Simulation summary

We ran vdW-DF2 on PtCuGaIn in F-43m and found that its electronic DOS in a window of about ±0.2 eV centered on the Fermi energy is 0.255 states/eV per atom and its avg. Fermi velocity vF is 10.13 10⁵ m/s. When SnGeSi₄N₈ in Pm is calculated with GGA-PBEsol (remark: without LO-TO splitting), the highest Γ-point phonon frequency is 1053 cm^-1. When nickel(II) orthosilicate (Ni₂SiO₄) in Fd-3m (under uniaxial strain of -1% in the [111] direction) is calculated with rigid-ion Morse (force field), the average volume per atom is 9.4 Å^3/atom. When unstrained Ni2SiO4 (Fd-3m) is measured, the volume is 9.30 Å³/atom (296 K, diffraction). When KHgBr₃ in Pm-3m is calculated with HSE06, the Hill-averaged Poisson ratio is 0.353, the longitudinal wave speed cL in a polycrystal is 2.901 km s⁻¹, the shear sound speed (polycrystalline) is 1.383 km s⁻¹ and the Debye temperature ΘD from the average sound velocity is 142.3 K. We ran LDA on VCo6Ge in P4/mmm (-1.5% biaxial strain in the (001) plane, other dimensions held) and found that its electronic DOS in a window of about ±0.2 eV centered on the Fermi energy is 1.418 states/eV per atom, its spin polarization near EF is -6.45 % and its largest single-site spin moment (m_max) is 1.037 Bohr magnetons. When chalcopyrite-type zinc silicon diphosphide is calculated with evGW0@r2SCAN, the calculated electronic band gap is 2.05 eV. In experiments on it, the band gap is 2.1 eV (chalcopyrite). We ran HISS on LaAu₄Pb₃ in P4/mmm and found that its calculated electronic band gap is 0.00 eV. When LaPd4Al3 in C2/m (+2% biaxial strain in the (0001) plane) is calculated with TM, the calculated electronic band gap is 0.00 eV. We ran GGA-PBEsol on NiCu₂ in Cmcm and found that its formation energy is 0.02 eV/atom. When andalusite (Al₂SiO₅) (P = 16 GPa) is calculated with r²SCAN, the a-axis length is 7.489 angstrom, the lattice constant b is 7.692 angstrom, the c-axis lattice parameter is 5.450 angstrom, the mass density is 3.428 g cm⁻³, the mean nearest-neighbour (NN) spacing is 1.672 angstrom and the minimum distance from Al to its nearest neighbors is 1.770 angstrom. In experiments on Al2SiO5 (Pnnm), a = 7.798, b = 7.903, c = 5.557 Å (298 K, diffraction, on the paper's own axes). In experiments on Al2SiO5 (andalusite, Pnnm) at ambient pressure, the density is 3.2 g/cm³ (293 K). When Cu₄InGaAl₂S₈ in Amm2 is calculated with GGA-PBEsol, the effective mass of electrons is 0.16 mₑ. We ran r²SCAN on LaAu2Si2 in P4/nmm and found that its elastic tensor component C33 is 175.2 GPa, its elastic tensor component C44 is 50.58 GPa, its Hill-averaged Poisson ratio is 0.339, its longitudinal wave speed cL in a polycrystal is 4.175 km s⁻¹, its shear sound speed (polycrystalline) is 2.062 km s⁻¹ and its Debye temperature ΘD from the average sound velocity is 255.2 K.